First-principles data

| Crystal | Space group | System | Functional | Remark | Result | measured |
|---|---|---|---|---|---|---|
| D03 Fe3Co | Fm-3m | - | LDA | - | electronic density of states near the Fermi level (within about 0.4 eV) 0.939 states/eV per atom; degree of spin polarisation around EF -3.22 %; max. atomic spin moment ms 2.459 Bohr magnetons; MAE (positive for easy axis) 0.000 meV atom⁻¹; MAE per unit volume (positive for easy-axis anisotropy) 0.000 MJ/m³; atomic orbital magnetic moment (most magnetic element) 0.052 Bohr magnetons | - |
| Al₂CoY | - | slab cut parallel to the (001) plane, roughly 14 Å in thickness, outermost Al sites occupied by Ge | HISS | - | electronic density of states near the Fermi level (within about 0.2 eV) 0.397 states/eV per atom | - |
| CrB-type NbB | Cmcm, No. 63 | Mg substituting for Nb, 1 out of 14 | r²SCAN | - | a 3.308 Å; b lattice parameter 8.759 Å; c-axis lattice parameter 3.154 Å; average bond length at the dopant site (7 nearest neighbors) 2.474 Å; change in average atomic volume 0.053 % | - |
| NiCoGe₄ | Fmmm, No. 69 | - | BEEF-vdW | - | electronic density of states near the Fermi level (within about 0.4 eV) 0.398 states/eV per atom | - |
| Hf4S7Se | - | sheet | HSE | - | CBM depth below vacuum 4.94 eV | - |
| Zn2Si2P3Sb | C2 | - | GGA-PBEsol | - | modulus of rigidity (Hill average) 47.54 GPa; isotropic Young's modulus in the Voigt–Reuss–Hill (VRH) scheme 119.2 GPa; polycrystalline Poisson's ratio ν (Hill average) 0.254; isotropic aggregate VP 5.956 km/s; transverse acoustic velocity vT in polycrystalline form 3.421 km/s; elastic Debye temperature θD 413.2 K | - |
| zinc-blende SiGe | - | Se substituting for Ge, 1 out of 27 | r²SCAN | doubtful | ΔE_sub 1.51 eV | - |
| (111) Pt₃Yb surface | Pm-3m, No. 221 | 7.0-Å-thick slab | SOGGA | doubtful: it includes the strain energy of another functional's geometry | surface energy γ 1.81 J/m² | - |
| SnZrTe₄ | Imma, No. 74 | - | LDA | - | electronic density of states near the Fermi level (within about 0.4 eV) 0.547 states/eV per atom | - |
| Ta2NbGaN | Cmc21 | - | r²SCAN | - | bulk modulus 236 GPa | - |
| Zn₂AgMg₅ | Fmmm, No. 69 | Cu substituting for Zn, 1 out of 8 | AM05 | - | electronic density of states near the Fermi level (within about 0.4 eV) 0.308 states/eV per atom | - |
| (11-20) TlHgCsCl₆ surface | P312, No. 149 | 3.4-Å-thick slab | rev-vdW-DF2 | doubtful: it includes the strain energy of another functional's geometry | surface energy γ 0.13 J/m² | - |
| (100) Sc₂Se surface | Pnma, No. 62 | 7.2-Å-thick slab | LDA | doubtful: it includes the strain energy of another functional's geometry | surface energy γ 1.13 J/m² | - |
| ZnCdO₂ | I-42d, No. 122 | Ga substituting for Zn, 1 out of 8 | vdW-DF-cx | - | calculated E_gap (HOMO-LUMO) 0.000 eV | - |
| (100) Al₄CoSc₂Ge₂ surface | I4/mmm, No. 139 | 8.0-Å-thick slab | LDA | doubtful: it includes the strain energy of another functional's geometry | surface energy γ 1.67 J/m² | - |
| AuSiAs | P1, No. 1 | - | r2SCAN+D3(BJ)-ATM | - | calculated largest gap near EF 0.634 eV; calculated E_gap (HOMO-LUMO) 0.634 eV | - |
| FrLiMgTe2 | I-4m2 | neutral Li vacancy, 25-atom cell | DD-r2SCANH | - | calculated largest gap near EF 3.145 eV; calculated E_gap (HOMO-LUMO) 0.528 eV; total spin moment ms of the cell 1 Bohr magnetons; max. atomic spin moment ms 0.142 Bohr magnetons | - |
| Ca₃STe₂ | P-3m1, No. 164 | neutral O interstitial defect, supercell size: 24 atoms | HSE | - | calculated largest gap near EF 1.824 eV; calculated E_gap (HOMO-LUMO) 1.824 eV | - |
| SrAg2SeTe | P3m1 | neutral Sr vacancy, 30-atom cell | r²SCAN | doubtful | total spin moment ms of the cell 0.324 Bohr magnetons; max. atomic spin moment ms 0.047 Bohr magnetons | - |
| Ga₅InTe₄S₂ | Cm, No. 8 | free-standing 2D crystal, layer count 2 | r2SCAN+D3(BJ) | doubtful | IP 5.49 eV | - |
| CdYb₂S₄ | I4₁/amd, No. 141 | - | HSE | - | electronic density of states near the Fermi level (within about 0.4 eV) 0.544 states/eV per atom | - |
| (100) Al₆NiCo₅ surface | P2/m, No. 10 | 12.0-Å-thick slab | r2SCAN+rVV10 | doubtful: it includes the strain energy of another functional's geometry | surface energy γ 2.50 J/m² | - |
| (010) Ru₂Cr surface | Pnma, No. 62 | 6.0-Å-thick slab | r²SCAN | doubtful | electronic density of states near the Fermi level (within about 0.2 eV) 0.840 states/eV per atom; degree of spin polarisation around EF 13.96 %; max. atomic spin moment ms 3.206 Bohr magnetons | - |
| Ge₄TeSe₃ | Pm-3m, No. 221 | - | rev-vdW-DF2 | - | bulk modulus 58 GPa | Ge4TeSe3 (alloy, P63mc): bulk modulus = 20 GPa (synchrotron powder XRD in a diamond anvil cell) |